Computed values

9R-BaRuO3 (No. 166); optB86b-vdW; m_spin(Ru): 0.27 Bohr magnetons
rutile-type RuO2; HSE06+D3; m_spin(Ru): 1.05 Bohr magnetons
layered perovskite Sr2RuO4 (I4/mmm); r2SCAN; m_spin(Ru): 1.09 Bohr magnetons
B2 RuGa (No. 221); HSE06+D3; m_spin(Ru): 0.21 Bohr magnetons
Ba4Ru3O10 (Cmce); revPBE; m_spin(Ru): 0.87 Bohr magnetons; vs lab value: ordered moment 1 μB (for Ru, neutron powder diffraction)